Computed values

| formula | symmetry | case | method | remark | result | lab value |
|---|---|---|---|---|---|---|
| monoclinic MoWSe₄ | C2/m | two-dimensional crystal, 2 layers | HSE06@PBE | - | theoretical smallest valence-to-conduction band gap at the same k-point 1.804 eV | bulk MoWSe4 (alloy, P63/mmc): smallest direct gap = 1.56 eV (optical absorption at room temperature) |
| trigonal Au₂Cu | P-3m1 | zinc substitutional on copper, 1 in 9 | GGA-PBE | - | DOS within ~0.4 eV of E_F 0.284 states/eV per atom | - |
| orthorhombic TiVO₄(010) | Cmmm | 6.5 Å film | LDA | - | E_vac − E_F 5.38 eV | - |
| monoclinic BiVP₂Br₂ | Pm | two-dimensional crystal, 2 layers | r²SCAN | doubtful | DOS within ~0.2 eV of E_F 0.304 states/eV per atom; spin polarization P close to the Fermi level 50.39 % | - |